Simulation summary

When CaAl2Si2-type BaMg$_{2}$As$_{2}$ is calculated with r2SCAN, the mass density is 4.136 g/cc, the average nearest-neighbor distance ⟨d$_{NN}$⟩ is 2.829 Å, the lattice constant a is 4.481 Å, the cell parameter along the c axis is 7.755 Å and the min. NN distance for Mg is 2.699 Å.
When intermetallic Mo$_{3}$Pb (space group Pm$\bar{3}$n) is calculated with r2SCAN, the mass density is 11.99 g/cc, the average nearest-neighbor distance ⟨d$_{NN}$⟩ is 2.655 Å, the lattice constant a is 5.157 Å and the mean Pb-site bond distance (CN = 12) is 2.883 Å.
When intermetallic Gd$_{2}$In (space group P6$_{3}$/mmc) is calculated with PBEsol, the mass density is 8.608 g/cc, the average nearest-neighbor distance ⟨d$_{NN}$⟩ is 3.173 Å, the lattice constant a is 5.357 Å, the cell parameter along the c axis is 6.664 Å and the Gd–neighbour distance averaged over the 11 closest atoms is 3.423 Å. In experiments on it, a = 5.413, c = 6.756 Å (diffraction).
We ran PBEsol on intermetallic MnPb$_{4}$ (space group Im$\bar{3}$m) and found that its mass density is 10.32 g/cc, its average nearest-neighbor distance ⟨d$_{NN}$⟩ is 2.847 Å, its lattice constant a is 6.576 Å and its mean Pb-site bond distance (CN = 2) is 2.847 Å.
We ran r2SCAN on In5Ga2As3P4 (space group R3m) and found that its mass density is 4.980 g/cc, its average nearest-neighbor distance ⟨d$_{NN}$⟩ is 2.506 Å, its lattice constant a is 4.147 Å, its cell parameter along the c axis is 71.34 Å and its mean P-site bond distance (CN = 4) is 2.527 Å.
When CsNaCdTe$_{2}$ (cesium sodium cadmium telluride) (space group I$\bar{4}$m2) is calculated with r2SCAN, the mass density is 4.721 g/cc, the average nearest-neighbor distance ⟨d$_{NN}$⟩ is 3.186 Å, the lattice constant a is 4.816 Å, the cell parameter along the c axis is 15.88 Å and the mean Te-site bond distance (CN = 4) is 2.964 Å.
When Cs$_{3}$KH$_{3}$Br (space group Pmmm) is calculated with r2SCAN, the mass density is 2.970 g/cc, the average nearest-neighbor distance ⟨d$_{NN}$⟩ is 3.119 Å, the lattice constant a is 4.508 Å, the cell length b is 6.815 Å, the cell parameter along the c axis is 9.477 Å and the Cs–neighbour distance averaged over the 6 closest atoms is 3.378 Å.
When intermetallic HfAu (space group P4/nmm) is calculated with r2SCAN, the mass density is 16.17 g/cc, the lattice constant a is 3.492 Å, the cell parameter along the c axis is 6.326 Å and the mean Hf-site bond distance (CN = 12) is 3.092 Å. Experiment gives HfAu (P4/nmm) a = 3.46 Å (TiCu type (B11)).
We ran r2SCAN on PdPtSi (palladium platinum silicide) (space group F$\bar{4}$3m) and found that its mass density is 11.87 g/cc, its average nearest-neighbor distance ⟨d$_{NN}$⟩ is 2.465 Å, its lattice constant a is 5.693 Å and its mean Pd-site bond distance (CN = 4) is 2.465 Å.
We ran PBEsol on intermetallic Ru$_{4}$Ni$_{2}$AlGa$_{5}$ (space group I4mm) and found that its mass density is 9.642 g/cc, its average nearest-neighbor distance ⟨d$_{NN}$⟩ is 2.541 Å, its lattice constant a is 4.224 Å, its cell parameter along the c axis is 17.32 Å, its Al–neighbour distance averaged over the 14 closest atoms is 2.712 Å and its Ga–neighbour distance averaged over the 14 closest atoms is 2.731 Å.
We ran r2SCAN on Zr3NiAgCuAl3 (space group P-6) and found that its mass density is 6.345 g/cc, its average nearest-neighbor distance ⟨d$_{NN}$⟩ is 2.598 Å, its lattice constant a is 6.630 Å, its cell parameter along the c axis is 4.019 Å and its mean Ag-site bond distance (CN = 9) is 2.804 Å.
We ran r2SCAN on Nb3Cu2 (space group I4/mmm) and found that its mass density is 8.615 g/cc, its average nearest-neighbor distance ⟨d$_{NN}$⟩ is 2.679 Å, its lattice constant a is 3.285 Å, its cell parameter along the c axis is 14.49 Å and its mean Nb-site bond distance (CN = 14) is 2.946 Å.
We ran r2SCAN on CaAuAg3 (space group I4mm) and found that its mass density is 8.677 g/cc, its average nearest-neighbor distance ⟨d$_{NN}$⟩ is 2.810 Å, its lattice constant a is 4.025 Å, its cell parameter along the c axis is 13.25 Å and its average distance from the Ag site to its first coordination shell is 2.817 Å.
We ran r2SCAN on Rb$_{2}$TeS$_{2}$F$_{4}$ (space group C2/m) and found that its mass density is 3.537 g/cc, its average nearest-neighbor distance ⟨d$_{NN}$⟩ is 2.262 Å, its cell length b is 6.263 Å, its cell parameter along the c axis is 5.344 Å, its conventional unit cell angle β is 92.19 deg and its average S nearest-neighbor distance is 2.279 Å.
When SrHfF6 (space group R-3m) is calculated with r2SCAN, the mass density is 5.607 g/cc, the average nearest-neighbor distance ⟨d$_{NN}$⟩ is 2.077 Å, the lattice constant a is 7.274 Å, the cell parameter along the c axis is 7.371 Å and the min. NN distance for Hf is 1.997 Å.
We ran r2SCAN on intermetallic Nb$_{5}$Mo$_{3}$ (space group Cmmm) and found that its mass density is 9.203 g/cc, its average nearest-neighbor distance ⟨d$_{NN}$⟩ is 2.777 Å, its lattice constant a is 9.084 Å, its cell length b is 9.239 Å, its cell parameter along the c axis is 3.235 Å and its mean Nb-site bond distance (CN = 8) is 2.809 Å.
We ran PBEsol on TaRuN$_{2}$ (tantalum ruthenium nitride) (space group Pmma) and found that its mass density is 12.86 g/cc, its average nearest-neighbor distance ⟨d$_{NN}$⟩ is 2.171 Å, its lattice constant a is 5.745 Å, its cell length b is 2.867 Å, its cell parameter along the c axis is 4.862 Å and its mean Ru-site bond distance (CN = 6) is 2.190 Å.
We ran r2SCAN on intermetallic CoNi$_{4}$ (space group Immm) and found that its mass density is 9.247 g/cc, its average nearest-neighbor distance ⟨d$_{NN}$⟩ is 2.442 Å, its lattice constant a is 2.446 Å, its cell length b is 3.522 Å, its cell parameter along the c axis is 12.25 Å and its mean Co-site bond distance (CN = 12) is 2.460 Å.
We ran r2SCAN on strontium nitride (space group R$\bar{3}$c) and found that its mass density is 4.287 g/cc, its average nearest-neighbor distance ⟨d$_{NN}$⟩ is 2.584 Å, its lattice constant a is 6.628 Å, its cell parameter along the c axis is 17.77 Å and its mean Sr-site bond distance (CN = 4) is 2.646 Å.
We ran r2SCAN on K2GeF2Cl4 (space group I4/mmm) and found that its mass density is 2.624 g/cc, its average nearest-neighbor distance ⟨d$_{NN}$⟩ is 2.354 Å, its lattice constant a is 6.875 Å, its cell parameter along the c axis is 8.852 Å and its mean K-site bond distance (CN = 12) is 3.347 Å.
When CrB-type tungsten monoboride is calculated with r2SCAN, the mass density is 15.58 g/cc, the average nearest-neighbor distance ⟨d$_{NN}$⟩ is 2.095 Å, the lattice constant a is 3.164 Å, the cell length b is 8.462 Å, the cell parameter along the c axis is 3.100 Å and the mean W-site bond distance (CN = 7) is 2.356 Å. In the lab, it shows a density of 16 g/cm³ (β) and a = 3.135, b = 8.454, c = 3.066 Å (on the paper's own axes).
When Zr$_{2}$Si$_{3}$C$_{5}$ (space group Imm2) is calculated with PBEsol, the mass density is 4.766 g/cc, the average nearest-neighbor distance ⟨d$_{NN}$⟩ is 1.944 Å, the lattice constant a is 3.270 Å, the cell length b is 19.21 Å, the cell parameter along the c axis is 3.625 Å and the mean Zr-site bond distance (CN = 4) is 2.294 Å.
We ran PBEsol on LiCaAs (lithium calcium arsenide) (space group P$\bar{6}$m2) and found that its mass density is 3.218 g/cc, its average nearest-neighbor distance ⟨d$_{NN}$⟩ is 2.690 Å, its lattice constant a is 4.239 Å, its cell parameter along the c axis is 4.043 Å and its mean Ca-site bond distance (CN = 12) is 3.174 Å.
When Zr$_{2}$TiTe$_{2}$ (zirconium titanium telluride) (space group Cmcm) is calculated with r2SCAN+D3(BJ), the mass density is 6.638 g/cc, the average nearest-neighbor distance ⟨d$_{NN}$⟩ is 2.898 Å, the lattice constant a is 5.174 Å, the cell length b is 18.14 Å, the cell parameter along the c axis is 5.175 Å and the Zr–neighbour distance averaged over the 10 closest atoms is 3.102 Å.